DFT results

formula, symmetry, system, functional, remark, result, expt.
Zn8AgSe9, Cm, middle pair, DFT-r2SCAN, -, shortest distance between the two Ag atoms 5.666 Å, -
Bi2OS2, P4/nmm, -, DFT (LDA), -, computed widest gap near the Fermi level 0.870 eV; computed gap between filled and empty levels 0.870 eV, "optical gap 0.99 eV (from a Tauc plot that assumes a direct transition, at an unstated temperature, by diffuse reflectance, on a powder)"
barium thioaluminate (BaAl2S4), I422, "(100) face, 7.7 Å film", DFT (LDA), doubtful: it includes the strain energy of another functional's geometry, surface energy 0.33 J/m², -
Mn-Ni compound MnNi5, -, "(10-10) slab, about 7 Å thick ({11-20} on the underlying hexagonal axes)", DFT-HSE06, -, density of states within about 0.2 eV of the Fermi level 0.279 states/eV per atom; spin polarisation near the Fermi level -23.93 %; largest spin moment on one atom 3.934 μB, -
Ca-Ir-Ga-Al compound CaIrGaAl, R3m, "(11-20) face, 12.8 Å film", DFT-r2SCAN, -, work function 4.09 eV, -
ScGeTe3, P21/m, "2D sheet, 2 layers", rVV10, -, computed band gap 0.00 eV, -
MgZnSn, Cmc21, "Cd substituting for Zn, 1 in 8", DFT-r2SCAN, -, density of states within about 0.4 eV of the Fermi level 0.219 states/eV per atom, -
Bi2GaZr3Ta2Hf, Amm2, -, vdW-DF3-opt2, -, computed band gap 0.00 eV, -
Li-Nb-Ir-Al compound LiNbIrAl, F-43m, -, DFT-r2SCAN, -, lattice constant a 6.139 Å; density 9.158 g/cm³; mean distance to the nearest neighbour 2.658 Å; shortest distance between two atoms 2.658 Å, -
Zn8S6TeSe, Pm, -, N12, -, onset of strong absorption (10 per μm) 3.414 eV; reflectance at 589 nm 21.19 %; refractive index at 589 nm 2.705; extinction coefficient at 589 nm 0.045; refractive index at 193 nm 2.182; extinction coefficient at 193 nm 2.446, -
Sc-Ta-Rh compound Sc2TaRh9, P4/mmm, "neutral missing Ta atom (VTa), 48-atom cell, from the pure elements", MACE-MPA-0 (machine-learned potential), -, defect formation energy 4.59 eV, -
tin gold fluoride (SnAu2F8), -, 2D sheet, DFT-HSE06, -, computed widest gap near the Fermi level 3.326 eV; computed gap between filled and empty levels 3.326 eV, -
barium silver nitride (Ba6AgN), R-3, "neutral B at an interstitial site (B_i), 32-atom cell", DFT-PBEsol, -, density of states within about 0.4 eV of the Fermi level 1.130 states/eV per atom, -
In3PAsSb, P-4m2, "neutral P vacancy (site 1 of 2), 24-atom cell", DFT-HSE06, -, computed gap between filled and empty levels 0.000 eV, -
CdZn3S4, Cm, "(010) surface, 7.7 Å film", DFT-PBEsol, -, electron affinity 3.76 eV, -
barium gold tin arsenide (Ba2Au3Sn4As), P-4m2, "neutral As-on-Sn antisite (AsSn) (site 3 of 3), 30-atom cell", DFT (LDA), -, density of states within about 0.4 eV of the Fermi level 0.394 states/eV per atom, -